{"formula": "NbWAsP3", "sg": "Cm", "case": "biaxially strained by +1.2% in the (001) plane", "xc": "rev-vdW-DF2", "mean atomic volume [Å³ per atom]": 16.3}
{"formula": "PtPdSe4", "sg": "P2/m", "xc": "rev-vdW-DF2", "mean atomic volume [Å³ per atom]": 20.2}
{"formula": "La2LuAlO6", "sg": "C2/m", "case": "uniaxial [001] strain of -1.6%", "xc": "MACE-MPA-0+D3(BJ) (machine-learned potential)", "mean atomic volume [Å³ per atom]": 12.5}
{"formula": "wurtzite GaP", "sg": "P63mc", "xc": "GGA-PBEsol", "mean atomic volume [Å³ per atom]": 20.1, "experimental value": "GaP (F-43m): volume = 20.24 Å³/atom (diffraction)"}
{"formula": "Nb5O12", "sg": "C2", "case": "+0.8% biaxial strain in the (100) plane", "xc": "GGA-PBE", "mean atomic volume [Å³ per atom]": 17.1}
{"formula": "magnesium sulphide", "sg": "P63mc", "case": "biaxially strained by +2% in the (0001) plane", "xc": "PBE+D3(BJ)", "mean atomic volume [Å³ per atom]": 22.7, "experimental value": "unstrained MgS (Fm-3m): volume = 17.61 Å³/atom (diffraction)"}
{"formula": "TiNb4C2N3", "sg": "R-3m", "case": "at 5 GPa", "xc": "PET-OMat-S (machine-learned potential)", "mean atomic volume [Å³ per atom]": 10.8}
{"formula": "ordered Sc0.75In0.25N", "sg": "C2/m", "case": "biaxially strained by -1% in the (001) plane", "xc": "DFT-LDA", "mean atomic volume [Å³ per atom]": 11.1}
{"formula": "In2Al4AsPSb4", "sg": "P3m1", "xc": "GGA-PBE", "mean atomic volume [Å³ per atom]": 29.3}
{"formula": "Sr2SbNbO6", "sg": "Pmm2", "xc": "GGA-PBEsol", "mean atomic volume [Å³ per atom]": 16.7}
{"formula": "LiIn", "sg": "Fd-3m", "xc": "r²SCAN", "mean atomic volume [Å³ per atom]": 19.8, "experimental value": "volume = 19.53 Å³/atom (diffraction)"}
{"formula": "BiFeO3", "sg": "R3m", "xc": "GGA-PBE", "mean atomic volume [Å³ per atom]": 13.3, "experimental value": "BiFeO3 (R3c): volume = 12.48 Å³/atom (diffraction)"}
{"formula": "TaW3O8", "sg": "Pmmm", "case": "biaxially strained by -1.5% in the (100) plane", "xc": "GGA-PBEsol", "mean atomic volume [Å³ per atom]": 11.0}
{"formula": "Pb3STe2", "sg": "I4/mmm", "xc": "GGA-PBE", "mean atomic volume [Å³ per atom]": 32.6}
{"formula": "wurtzite aluminum antimonide", "case": "biaxially strained by -2.4% in the (0001) plane", "xc": "GGA-PBE", "mean atomic volume [Å³ per atom]": 29.1, "experimental value": "unstrained AlSb (F-43m): volume = 28.86 Å³/atom (diffraction)"}
{"formula": "tantalum hemicarbide", "sg": "Fd-3m", "xc": "PET-OMat-S (machine-learned potential)", "mean atomic volume [Å³ per atom]": 14.1, "experimental value": "Ta2C (P-3m1): volume = 13.77 Å³/atom (293 K, diffraction)"}
{"formula": "cubic PbHfO3", "sg": "Pm-3m", "xc": "GGA-PBEsol", "mean atomic volume [Å³ per atom]": 13.9, "experimental value": "PbHfO3 (Pbam): volume = 14.12 Å³/atom (diffraction)"}
{"formula": "Ta2W2MoN5", "sg": "C2", "xc": "GGA-PBEsol", "mean atomic volume [Å³ per atom]": 10.3}
{"formula": "YSc2Al2N5", "sg": "R-3m", "xc": "GGA-PBE", "mean atomic volume [Å³ per atom]": 11.0}
{"formula": "antifluorite rubidium telluride", "sg": "Fm-3m", "xc": "GGA-PBE", "mean atomic volume [Å³ per atom]": 53.1}
{"formula": "ordered AlP0.5Sb0.5", "sg": "R3m", "xc": "GGA-PBEsol", "mean atomic volume [Å³ per atom]": 24.6}
{"formula": "tantalum ditelluride", "sg": "Pnma", "xc": "r2SCAN+D3(BJ)", "mean atomic volume [Å³ per atom]": 26.6, "experimental value": "TaTe2 (C2/m): volume = 26.32 Å³/atom (diffraction)"}
{"formula": "TaReSn2S8", "sg": "Pmm2", "xc": "PBE+D3(BJ)", "mean atomic volume [Å³ per atom]": 20.4}
{"formula": "Na2CdGeO4", "sg": "Pmm2", "xc": "GGA-PBEsol", "mean atomic volume [Å³ per atom]": 11.6}
{"formula": "WHfSe4", "sg": "P3m1", "xc": "r2SCAN+rVV10", "mean atomic volume [Å³ per atom]": 23.1}
{"formula": "aluminium phosphide", "sg": "P-6m2", "xc": "DFT-LDA", "mean atomic volume [Å³ per atom]": 16.1}
{"formula": "ordered Sn0.25Si1.25Ge0.5C", "sg": "Pmm2", "xc": "PET-OMat-S (machine-learned potential)", "mean atomic volume [Å³ per atom]": 14.5}
{"formula": "Zr2TiPdSi4", "sg": "Pm", "case": "uniaxial [001] strain of +3%", "xc": "r²SCAN", "mean atomic volume [Å³ per atom]": 16.4}
{"formula": "Ga2AlSb2As", "sg": "P3m1", "xc": "revTPSS", "mean atomic volume [Å³ per atom]": 26.9}
{"formula": "ordered TaSi0.5Ge0.5", "sg": "Pmm2", "xc": "PET-OMAD-S (machine-learned potential)", "mean atomic volume [Å³ per atom]": 16.1}
{"formula": "PbAs2O6", "sg": "P-31m", "xc": "GGA-PBEsol", "mean atomic volume [Å³ per atom]": 13.1}
{"formula": "δ′-NbN", "sg": "P63/mmc", "case": "+3% biaxial strain in the (0001) plane", "xc": "rSCAN", "mean atomic volume [Å³ per atom]": 11.3, "experimental value": "unstrained NbN (P63/mmc): volume = 10.55 Å³/atom (diffraction)"}